We ran DFT-r2SCAN on α-beryllium oxide (under biaxial strain of -1% in the (10-10) plane) and found that its atomic volume is 6.7 Å³ per atom. In experiments on unstrained BeO (P63mc), the volume is 6.90 Å³/atom (diffraction).
When monoclinic Ga2Se2S (Cm) is calculated with MACE-MPA-0+D3(BJ) (machine-learned potential) (remark: without LO-TO splitting), the highest phonon wavenumber at q = 0 (without LO–TO splitting) is 335 cm-1.